| crystal | space group | system | theory | mean atomic volume [Å3/atom] | measured |
|---|---|---|---|---|---|
| Ga3Al5PAs7 | Pm | under uniaxial strain of -0.8% in the [001] direction | r2SCAN | 22 | - |
| BaAlBr6 | Fm-3m | - | r2SCAN | 45 | - |
| ZrTi3Se12 | Cm | under uniaxial strain of +0.5% in the [100] direction | rev-vdW-DF2 | 22 | - |
| Nb4Al | Fmmm | +0.75% uniaxial strain along [001] | PET-OMAD-S (machine-learned potential) | 17 | - |
| NaLaTi2O6 (sodium lanthanum titanate) | P4/mmm | +1% biaxial strain parallel to (100) | r2SCAN | 12 | - |
| Cd4SSe2Te | Pmm2 | under an applied pressure of 2 GPa | Stillinger-Weber (force field) | 27 | - |
| Si4GeSn3 | P3m1 | -1.6% biaxial strain parallel to (0001) | GFN1-xTB (tight binding) | 26 | - |
| TiTa2Mo6 | P-31m | - | SevenNet-0 (machine-learned potential) | 16 | - |
| CdPb2ZnO4 | Imm2 | at 5 GPa | HSE06 | 16 | - |
| La4SbP2Te | P2/m | - | r2SCAN+SOC | 31 | - |
| Ti4GaC3 MAX phase | - | +2% biaxial strain parallel to (0001) | GFN1-xTB (tight binding) | 12 | - |
| Rh4LiGaGe2 | P4/mmm | - | r2SCAN | 13 | - |
| Mg2SnSiN4 | I-4 | -3% biaxial strain parallel to (001) | vdW-DF2 | 13 | - |
| GaSb (gallium(III) antimonide) | P2/m | - | PBEsol | 23 | - |
| FeB2 (iron diboride) | Pmmn | - | PBEsol | 8 | FeB2 (P6/mmm): volume = 8.12 Å³/atom (diffraction) |
| RuRhCo2Al4 | I4/mmm | - | PET-OMat-S (machine-learned potential) | 13 | - |